First-principles data

With ωB97M-V//ωB97X-D3(BJ), we obtain for gaseous HfH4 (name: hafnium tetrahydride) an E(cation, rearranged minimum) − E(cation, neutral geometry) of -2.11 eV and a change in anion energy upon geometry optimization from the neutral structure of -0.10 eV.

Calculations on the gas-phase reaction Bi(NEtMe)3 + H2O → Bi(NEtMe)2(OH) + HNEtMe with transition-state theory on r²SCAN-D4//PBE0-D3(BJ) (remark: not checked against measurements; the barrier from the reactants' complex may be much higher) yield a decadic logarithm of the rate per molecule (s⁻¹) at T = 200 °C with 100 Pa of the co-reactant of 3.4, a decadic logarithm of the rate per molecule (s⁻¹) at T = 300 °C with 100 Pa of the co-reactant of 3.2 and a decadic logarithm of the rate per molecule (s⁻¹) at T = 400 °C with 100 Pa of the co-reactant of 3.1.

Calculations on the reaction OH* + Hacac → acac* + H2O (Hacac = acetylacetone (enol)) on TiN(111) covered by a complete O layer continuing the N sublattice, with H on one third of the O atoms (0.93 nm² surface unit cell, gas-phase pressure of 10 Pa) with transition-state theory on rev-vdW-DF2//r²SCAN+rVV10 (remark: not checked against measurements) yield an Arrhenius activation energy for desorption of the gaseous product at 250 °C of 0.67 eV and a log10(k_des/s⁻¹) of the gaseous product at 250 °C of 9.3.

With r2SCAN meta-GGA, we obtain for a Ga atom (neighbours O at 1.83, 1.87 and 1.95 Å; nearest metal Ga at 2.76 Å; 1.83 Å from the defect) with the most spin in its sphere at an O vacancy (charge +1; the missing O was bonded to 3 In and 1 Ga; nearest metals Ga at 1.8 Å, In at 2.3 Å, In at 2.5 Å, In at 2.7 Å and Ga at 3.3 Å) in amorphous InGaZnO4 with a low mass density of 5.53 g cm⁻³ (remark: a learned potential made the glass; this form is never the stable one in HSE06) a l = 0 component of the spin population in the atom's PAW augmentation sphere of 0.147 electrons, an on-site p spin magnetisation within the PAW radius of 0.129 electrons and a d contribution to the atomic spin moment inside the PAW sphere of -0.002 electrons.

With optB88-vdW//rev-vdW-DF2, we obtain for a (11-21)-oriented surface of hexagonal NbSi2 (niobium disilicide) [P6422] (outer planes as cut: NbSi2/Si/NbSi/Si at depths of 0.0/0.3/0.4/1.8 Å) (remark: not checked against measurements) an E_surf of 2.50 J/m².

With r²SCAN+rVV10, we obtain for HBr/Si(100)-(2×1)-F (one F bonded to each dimer atom) (molecular adsorption, coverage 0.85 nm⁻²) a surface distortion energy of 0.04 eV, a molecular deformation energy on adsorption of 0.00 eV, an interaction energy of the strained adsorbate and surface in the distortion/interaction analysis of -0.26 eV, an E_ads,nl (nonlocal dispersion part of the adsorption energy) of -0.12 eV, a ΔE_ZPE on adsorption of 0.03 eV and a highest normal-mode wavenumber of the adsorbate in the harmonic approximation of 2626 cm-1.

With LC-ωPBE-D3(BJ)/SMD//B3LYP-D4, we obtain for the reaction in which ClO⁻ in water oxidizes the silicon–silicon bond of the Si model cluster Si(SiH3)2(OH)-SiH3 (3 additional explicit water molecules, 1 M etchant, stepwise oxidation) (remark: this method missed its lab check) a ΔG‡(25 °C, largest rise from reactants or any earlier minimum) of 65.6 kJ mol⁻¹ and a log10 of the Eyring rate constant per bond (s⁻¹) at 25 °C and 1 M etchant of 1.3.

With PBE0-D3(BJ)//ωB97X-D3(BJ), we obtain for the gas-phase dissociative electron attachment e⁻ + MoFCl → MoF + Cl⁻ (remark: not checked against measurements) a minimum energy thermochemically required for the reaction at 0 K of 0.52 eV.

Calculations on orthorhombic Ga (gallium) [Cmcm] with r2SCAN meta-GGA (remark: the lattice has imaginary phonons at 295 K in one or more functionals) yield a lattice constant a of 2.740 Å, a b-axis length of 7.9347 Å and a lattice parameter c of 3.3382 Å. As measured, it has a = 2.9, b = 8.13, c = 3.17 Å (257 K, diffraction, on the paper's own axes).

With ωB97X-D3(BJ), we obtain for gaseous CoMe(CO)4 (name: tetracarbonyl(methyl)cobalt) a Hirshfeld charge q(Co) of -0.04 e, a net Hirshfeld charge on the Me ligand of -0.08 e, a lowest CO ligand charge (Hirshfeld) of 0.02 e and a highest sum of the C and O Hirshfeld charges within one carbonyl ligand of 0.05 e.

With r²SCAN+rVV10, we obtain for Si2H6(ads) on clean Ir(111) (coverage 0.98 per nm², reacted: split into Si2H2 (on Ir) and 4 × H (on Ir), 4 Si-H bonds opened) a Δφ upon adsorption of -0.97 eV.

Calculations on Sr-doped antipolar orthorhombic Pbca ZrO2 with 3.12% Sr on the cation sites and 1.56% charge-compensating O vacancies on the O sites (fully relaxed, single Zr31SrO63 SQS) with r²SCAN+rVV10 (remark: not checked against measurements) yield a total energy difference with respect to the polar Pca2_1 polymorph of -13.2 meV per formula unit.

With RPBE//rev-vdW-DF2, we obtain for C5H7O2* (acac) → CH3C(O)CHC(CH2)O* + H* on mixed Co/Si-terminated CoSi(100) (acac: acetylacetonate) an E_a from the adsorbed reactant of 0.69 eV.

Calculations on Si–O bond cleavage by HF in the low-k organosilicate cluster model Si(CH3)(OH)2-OSi(OH)3 in aqueous solution (associative pathway, 3 additional explicit waters, etchant concentration 1 mol/L) with ωB97M-V/C-PCM//B3LYP-D4 (remark: this method missed its lab check) yield a complexation free energy at 25 °C (reactant complex minus separated reactants) of 24.0 kJ mol⁻¹, a Gibbs free energy of the first transition state (Si-F bond formation) relative to the separated reactants at 25 °C of 79.9 kJ mol⁻¹, a G_rel of the intermediate (adduct, 25 °C, separated reactants as reference) of 56.3 kJ mol⁻¹, a ΔG(TS2, Si–O cleavage + H transfer) vs. separated reactants at 25 °C of 60.0 kJ mol⁻¹ and a G(product complex) − G(separated reactants) at 25 °C of 8.4 kJ mol⁻¹.

Calculations on an O atom (bonded to 3 In and 1 Zn; 3.83 Å from the defect) at interstitial H (charge +1; as a hydroxyl; nearest metals In at 2.6 Å, In at 2.7 Å, In at 2.9 Å, In at 3.0 Å and In at 3.2 Å) in In-Zn-O in the amorphous phase (In:Zn at. ratio 5:1) with HSE06 on r²SCAN geometries (remark: such values missed their lab check; a learned potential made the glass) yield a C_Q (e²qQ/h) of ¹⁷O of 2.48 MHz.

With transition-state theory on r²SCAN+rVV10 (no better than guessing on published processes), we obtain for the initial uptake of SnCl4 with no inhibitor on bare Si(100), with buckled dimers (p(2×2)) versus amorphous Si2N2O with 1.7 NH2, 3.4 OH and 3.4 NH per nm² (at 10 Pa precursor) (remark: this method missed its lab check on sticking probabilities; first steps on ideal surfaces, not a film's selectivity; one patch of a glass that a learned potential made; the slab has a lower form; this approach missed its lab check on selectivity; uptake on Si2N2O may be too high; uptake on bare Si may be too high) a log₁₀ of the uptake rate on bare Si relative to that on Si2N2O (T = 250 °C) of 2.0, a log₁₀ of the uptake rate on bare Si relative to that on Si2N2O (T = 400 °C) of 2.0 and a log₁₀ of the uptake rate on bare Si relative to that on Si2N2O (T = 550 °C) of 2.3.

Calculations on the gas-phase reaction SiH3(NEt2) + NH3 → SiH2(NH2)(NEt2) + H2 with CCSD(T)//PBE0-D3(BJ) yield a 298 K reaction enthalpy of -56.4 kJ mol⁻¹.

Calculations on an interstitial Fe atom (Fe_{i}) in cubic gallium arsenide (charge state +1, 3 unpaired electrons, free-carrier scattering neglected) with PBEsol (partly with r²SCAN force constants) + T-matrix and Boltzmann transport (remark: the same calculation in r2SCAN missed its lab check on dopants that give free carriers; the defect's scattering is probably a little low; leaves out scattering by the defect's spin or reorientation; rough, as an atom is too loosely held to be harmonic; sensitive to a small gap between the defect's levels) yield a lattice thermal conductivity at 300 K for a defect concentration of 1 × 10¹⁷ cm⁻³ of 35.8 W m⁻¹ K⁻¹, a lattice component of the thermal conductivity at 300 K with 1 × 10¹⁸ defects per cm³ of 34.8 W m⁻¹ K⁻¹, a lattice thermal conductivity κ_l (300 K, 1e19 defects/cm³) of 29.9 W m⁻¹ K⁻¹, a lattice thermal conductivity at 300 K for a defect concentration of 1 × 10²⁰ cm⁻³ of 17.5 W m⁻¹ K⁻¹ and a 300 K lattice thermal conductivity at a defect density of 1E21 cm-3 of 6.13 W m⁻¹ K⁻¹.

Calculations on the gas-phase reaction BMe(OH)2 → BMe(OH) + OH with r²SCAN-D4//PBE0-D3(BJ) (remark: not checked against measurements) yield an enthalpy of bond dissociation at 298 K of 591.6 kJ mol⁻¹.

Calculations on substitutional S on the W site at the 1/2⟨111⟩ screw dislocation in cubic W (tungsten) [Im-3m] (b = 1/2⟨111⟩, line direction ⟨111⟩, defect spacing of 8.2 Å along the line) with DFT (PBEsol) (remark: the same calculation in r2SCAN missed its lab check) yield a binding energy to the dislocation (positive = attractive) of 1.15 eV.

Calculations on the reaction of [Au(NH3)2(H2O)2]³⁺ with NH3 in water to yield [Au(NH3)3(H2O)]³⁺ and H2O with PBE0-D3(BJ)/SMD//B3LYP-D4 with 12 explicit outer waters (remark: the same calculation in ωB97M-V/SMD missed its lab check; the method's mean absolute error on like measurements is 2.2 log units; a structure keeps a stray imaginary mode) yield a log10 K_assoc at T = 25 °C of 13.2.

Calculations on a surface Co atom (bonded to 7 Si, and to Si of the adsorbate; 0.4 Å below the adsorbate-free surface's top heavy atom) beside intact adsorbed SiH2(NEt2)2 on adsorbate-free CoSi2(111) cut to expose an intact Si-Co-Si sandwich layer (areal coverage of 0.91 per square nanometer) with r²SCAN+rVV10 (remark: partly dissociated, with a bond stretched by over 18%; at best metastable, as a reacted form is lower) yield a smallest bonded Co–Si distance of 2.29 Å, a d_max(Co–Si) of 2.43 Å and a surface–adsorbate Co–Si bond length of 2.33 Å.

Calculations on SiH2Br on Si-terminated C54-TiSi2(111) with r²SCAN+rVV10//rev-vdW-DF2 (remark: the same calculation in rev-vdW-DF2 missed its lab check) yield a formation energy referenced to gas-phase SiH4, HBr and H2 of -1.40 eV.

With HSE06 hybrid DFT, we obtain for interstitial Na in ZrO2 [P42/nmc] (remark: a lower state may be missing; the host's gap may be too narrow; this method missed its lab check) a donor level (+/0) above E_v of 5.51 eV and a donor level (+/0) below E_c of 0.22 eV.

Calculations on CH3C(O)2CHC(CH)O adsorbed on the Ru(10-15) surface with rev-vdW-DF2 (remark: this method missed its lab check) yield a formation energy referenced to gas-phase CH4, H2O and H2 of 4.04 eV.

With ωB97M-V//ωB97X-D3(BJ), we obtain for the gas-phase dissociative electron attachment e⁻ + MoCl3(PMe3) → MoCl2(PMe3)⁻ + Cl (remark: not checked against measurements; a ground state's spin is unsure) a minimum energy thermochemically required for the reaction at 0 K of 2.72 eV.

With PBEsol + Landauer transport, we obtain for the bcc Mo(110)/O/bcc Mo(110) junction with 3.6 O atoms per nm² (bottom layer named first, in-plane close-packed directions parallel) (remark: the same calculation in r2SCAN missed its lab check on sharp joins of pure metals; an idealized interface) an area-normalized resistance of 0.357 fΩ m², an average reflection probability R of 29.9 % and a Landauer–Büttiker conductance per unit area of 0.8372 ×10¹⁵ S/m².

With r²SCAN-D4/SMD//B3LYP-D4, we obtain for the aqueous cleavage of the Si-N bond of Si(SiH3)(NH2)2-NHSiH3 (a cluster model of silicon-rich nitride) by HF (associative pathway, 3 additional explicit waters, etchant concentration 1 mol/L) (remark: this method missed its lab check) a relative Gibbs energy of TS5 (H transfer, 25 °C, separated reactants = 0) of -22.1 kJ mol⁻¹, a G(fifth intermediate, adduct) − G(separated reactants) at 25 °C of -22.2 kJ mol⁻¹ and a G(product complex) − G(separated reactants) at 25 °C of -77.7 kJ mol⁻¹.

Calculations on the reaction Nb(SiH3)Cl4(g) → NbCl4(g) + SiH3(g) with PBE0-D3(BJ)//ωB97X-D3(BJ) (remark: not checked against measurements) yield a ΔE_diss(0 K) of 1.38 eV.

Calculations on an isolated Rh adatom on Rh(111) with 0.25 ML of Ti substituted into the surface layer with transition-state theory on r²SCAN+rVV10 with PBEsol's prefactor (remark: not checked against measurements; the program warned about an electronic state; the slab's magnetism may be an artefact; the added element's arrangement is assumed) yield a single-path hopping rate in the most favorable direction at 25 °C of 7800 s⁻¹, a single-path hopping rate in the most favorable direction at 100 °C of 370000 s⁻¹, a single-path hopping rate in the most favorable direction at 250 °C of 3.1e+07 s⁻¹ and a single-path hopping rate in the most favorable direction at 400 °C of 3.6e+08 s⁻¹.

With ωB97X-D3(BJ), we obtain for gaseous SiMe2I (name: iododimethylsilicon) a Hirshfeld charge q(Si) of 0.25 e, a Hirshfeld charge on each CH3 ligand of -0.07 e, a Hirshfeld charge q(I) of -0.11 e, a Hirshfeld ρ_s(Si) of 0.69, a Hirshfeld spin population of each methyl group bound to the central atom of 0.09 and a Hirshfeld ρ_s(I) of 0.12.

With RPBE//rev-vdW-DF2, we obtain for decomposition of adsorbed Hf(NH)Cl4 to adsorbed HfCl4 and adsorbed NH on Hf/N-terminated HfN(100) (remark: this method puts whole depositions too far uphill; the program warned about an electronic state) an energy change of the surface reaction, each species adsorbed on its own of 1.08 eV.